Calculated properties

Calculations on BaCaZr2O6 (I-42m, tetragonal) with r²SCANh yield a computed min. direct gap of 5.155 eV.
Calculations on RuIrSi4 (R-3m, rhombohedral) with revPBE (remark: doubtful: it relaxed to a cell whose proportions differ from the given one's by over 8%) yield a computed band gap of 0.00 eV.
With DFT (PBE), we obtain for Cs2LiTe3 (Cmcm, orthorhombic) (remark: doubtful: it includes the strain energy of another functional's geometry) a formation energy per atom of -0.78 eV atom⁻¹.
With DFT-LDA, we obtain for InTe (P63/mmc) a bulk modulus of 28 GPa. Measurements on InTe (I4/mcm) find a bulk modulus of 28.7 GPa (high-pressure diffraction).
With PBE+U, we obtain for cubic strontium titanate (Pm-3m, cubic) (uniaxial strain ∥ [111]: +1.6%) an E(ε) − E(0) of 2.634 meV atom⁻¹ and a uniaxial stress (tension positive) of 4.265 GPa.
Calculations on a sheet of KI with DFT (PBE) yield an ionization potential of 5.78 eV.
With r2SCAN meta-GGA, we obtain for ScZnSi (P-6m2, hexagonal) a density of states N(E) averaged over approximately EF ± 0.4 eV of 0.401 states/eV per atom and a maximum zone-centre phonon frequency ω_max of the modelled cell of 358.0 cm-1.
Calculations on Ba2HfZrP4 (P4mm, tetragonal) (biaxial ε∥ = -1%, (001) plane) with DFT (PBEsol) yield an ε⊥ (normal to the (001) plane) of 0.670 %.
With PET-MAD-S 1.6 (machine-learned potential), we obtain for Ag2HgBi (F-43m, cubic) a second-order elastic constant C11 of 55.77 GPa, a second-order elastic constant C12 of 72.35 GPa and a second-order elastic constant C44 of -7.46 GPa.
With DFT (PBE), we obtain for Sc5Al2N7 (R-3m) (+1% biaxial strain in the (0001) plane) (remark: doubtful: the gap is so narrow that the bands may be crossed or inverted) a computed min. direct gap of 1.167 eV.
With DFT (PBE), we obtain for monoclinic hafnium oxide (P21/c, monoclinic) (biaxial ε∥ = -2%, (001) plane) a me* of 1.53 mₑ.
Calculations on bismuth-I (-1.5% biaxial strain in (0001), no Poisson relaxation) with vdW-DF yield a computed band gap of 0.00 eV. Measurements on unstrained Bi (R-3m) find a smallest direct gap of 0.01 eV (0 K, L-point gap of a semimetal, indirect band overlap).
With SCAN, we obtain for CuAu-ordered Ga0.5Al0.5N (P-4m2, tetragonal) (biaxial ε∥ = -2%, (001) plane) a computed band gap of 3.40 eV.
Calculations on In2AlPSb2 (Imm2) with DFT-LDA (remark: doubtful: it includes the strain energy of another functional's geometry) yield a formation energy per atom of -0.15 eV atom⁻¹.
With rev-vdW-DF2, we obtain for WTaSe2Te2 (P-6m2, hexagonal) (uniaxial strain ∥ [1-100]: +1.6%) a cell volume per atom of 24.0 Å^3/atom.
With DFT (PBEsol), we obtain for AuGaNI (R3m, rhombohedral) (remark: doubtful) a mean magnitude of the group velocity on the Fermi surface of 6.132 10⁵ m/s.
Calculations on ordered Mo0.25W0.75S2 (Imm2, orthorhombic) (+2.4% strain along [001], no Poisson relaxation) with PBE+D3(BJ) yield an average nearest-neighbor distance ⟨dNN⟩ of 2.408 Å, a d_min(Mo–first shell) of 2.405 Å and a maximum distance from Mo to its first-shell neighbors of 2.428 Å.
Calculations on BeSc2P2S (P-6m2, hexagonal) with DFT (PBE) yield a ρ of 2.502 g/cm3, an average nearest-neighbor distance ⟨dNN⟩ of 2.315 Å, a cell parameter a of 3.858 Å, a unit cell dimension c of 9.934 Å and an avg. NN distance at the S site (6 neighbors) of 2.814 Å.
With HSE06@PBE, we obtain for ordered Cd0.25Zn0.75S (P3m1, trigonal) (biaxial ε∥ = -0.75%, (10-10) plane) a computed band gap of 2.54 eV. Experiment gives Cd0.25Zn0.75S (alloy, P63mc) a band gap of 3.2 eV (film, optical absorption).
With DFT (PBEsol), we obtain for Pb3ZnSe4 (R-3m, rhombohedral) (at 6 GPa) a computed band gap of 0.00 eV.
Calculations on ordered GaP0.25As0.75 (R3m, rhombohedral) with DFT (PBEsol) yield a cell volume per atom of 22.0 Å^3/atom.
Calculations on RuFe3Si4 (R3, rhombohedral) (biaxial ε∥ = -1%, (0001) plane) with HSE06 hybrid DFT (remark: doubtful: the step to a band edge, which was taken from another method's bands, may not hold here) yield a computed min. direct gap of 1.177 eV.
With DFT-LDA, we obtain for YZn3PAs2 (P-6m2, hexagonal) a directionally averaged hole effective mass (harmonic mean) of 0.130 mₑ.
With DFT (PBEsol), we obtain for LaBi2 (Cmce, orthorhombic) a maximum distance from La to its first-shell neighbors of 3.523 Å.